First-principles data

Compound  Space group  Theory  Remark  Result  measured
P4/mmm FePt(100) on Fm-3m Cu(111), fit 4  -  r²SCAN+rVV10  -  work of separation W_sep 3.85 J/m²; shortest interatomic distance across the interface 2.47 angstrom; contact potential -0.118 eV  -
MoN  #194  DFT-r2SCAN  -  mean atomic volume 10.0 A^3/atom  MoN (P63mc): volume 10.01 Å³/atom (diffraction)
Cu3Al(100)/rhombohedral BaTiO3(11-20) interface  -  r²SCAN+rVV10  this method failed a lab check: work of separation  work of separation W_sep 1.02 J/m²  -
NaLuS2(10-14)/GaAs(110) interface  -  r²SCAN+rVV10  -  work of separation W_sep 0.527 J/m²; shortest interatomic distance across the interface 2.50 angstrom; interface dipole barrier -0.856 eV  -
Cr(111) on ZrGeTe4(010)  -  r²SCAN+rVV10 with HSE06 band edges  this method failed a lab check: a barrier's change between two metals on one substrate  Schottky barrier height for electrons 0.600 eV; Schottky barrier height for holes 0.0384 eV  -
MoP(10-11) on rhombohedral LaAlO3(11-20)  -  r²SCAN+rVV10 with HSE06 band edges  this method failed a lab check: a barrier's change between two metals on one substrate  Schottky barrier height for electrons 1.24 eV; Schottky barrier height for holes 4.00 eV  -
Pbca HfO2(010) on I4/mmm Ba4Sb2O(001)  -  r²SCAN+rVV10  -  work of separation W_sep 1.09 J/m²; shortest interatomic distance across the interface 2.51 angstrom; interface dipole barrier 1.29 eV  -
Ta(110)/MoO3(100) interface  -  r²SCAN+rVV10  -  shortest interatomic distance across the interface 1.95 angstrom; interface dipole barrier -1.60 eV  -
Ag(111) on MgTi2O5(001)  -  r²SCAN+rVV10 with HSE06 band edges  this method failed a lab check: a barrier's change between two metals on one substrate  Schottky barrier height for electrons 1.53 eV; Schottky barrier height for holes 2.92 eV  -
SrCuAs(0001) with a BaGeF6(11-20) overlayer  -  r²SCAN+rVV10 with HSE06 band edges  -  valence-band edge of the film above that of the substrate -7.80 eV; conduction-band edge of the film above that of the substrate 0.232 eV  -
RuO2(110) on Ge2Sb2Te5(0001)  -  r²SCAN+rVV10 with HSE06 band edges  this method failed a lab check: a barrier's change between two metals on one substrate  Schottky barrier height for electrons 0.357 eV; Schottky barrier height for holes -0.0238 eV  -
Na(110)/Ti2GaC(0001) interface  -  r²SCAN+rVV10  -  work of separation W_sep 1.37 J/m²; shortest interatomic distance across the interface 3.06 angstrom; contact potential -1.96 eV  -